DFT results

WMo2S6, 2D slab, biaxial strain ε_∥ = +4.5% by G0W0+BSE => binding energy of the lowest direct exciton 0.432 eV
MgZn3Hg2Te6 (C2, No. 5), -0.8% (001) biaxial strain by HSE06 => lattice constant a 6.254 Å, lattice constant b 18.95 Å, lattice constant c 6.386 Å, density 6.089 g/cm³, mean distance to the nearest neighbour 2.700 Å, shortest distance from Hg to its first shell of neighbours 2.820 Å
ZnNi5 (R32) by HSE06 => calculated band gap 0.00 eV
LaTeO (Cmce), +1.5% biaxial strain in the (001) plane by r2SCAN => lattice constant a 14.33 Å, lattice constant b 6.453 Å, lattice constant c 6.278 Å, density 6.466 g/cm³, mean distance to the nearest neighbour 2.561 Å, shortest distance from O to its first shell of neighbours 2.440 Å
SO2 (Aea2, No. 41) by DD-r2SCANH => calculated smallest direct gap 7.941 eV
Nb2V2CN3 (Cmmm) by r2SCAN => volume 9.9 Å³/atom
Li2ZnBr2I2 (P1, No. 1) by HSE06 => volume 31.9 Å³/atom
Ca2IrZnO6 (C2/m, No. 12) by LDA => magnetic moment 0.14 μB/atom
CoCuSn6 (R-3, No. 148) by LDA => volume 22.1 Å³/atom
ordered Mg0.25Cd0.75O (Pmmm, No. 47), +3% (001) biaxial strain by PBEsol => density of states within about 0.2 eV of the Fermi level 0.074 states/eV per atom, mean in-plane stress, positive in tension 6.326 GPa
Ba2ZnMoO6 (Fm-3m) by HSE06 => density 6.648 g/cm³, mean distance to the nearest neighbour 2.125 Å, lattice constant a 8.100 Å, mean distance from the Zn site to its 6 nearest neighbours 2.139 Å [experiment: a = 8.103 Å]
BaFeSeO6 (C2, No. 5), +−+− spin arrangement by r2SCAN => magnetic moment 0.00 μB/atom
CaZnCdWO6 (R3) by HSE06 => volume 12.7 Å³/atom
δ-WC, +1.5% (11-20) biaxial strain by PBEsol => volume 10.5 Å³/atom [experiment: unstrained WC (P-6m2): volume 10.38 Å³/atom (diffraction)]
RhPt8 (I4/mmm), +1.5% uniaxial strain along [001] by SCAN+rVV10 => density of states within about 0.2 eV of the Fermi level 1.746 states/eV per atom
BaErP2O8 (P-3m1, No. 164) by r2SCAN => largest spin moment on one atom 2.980 μB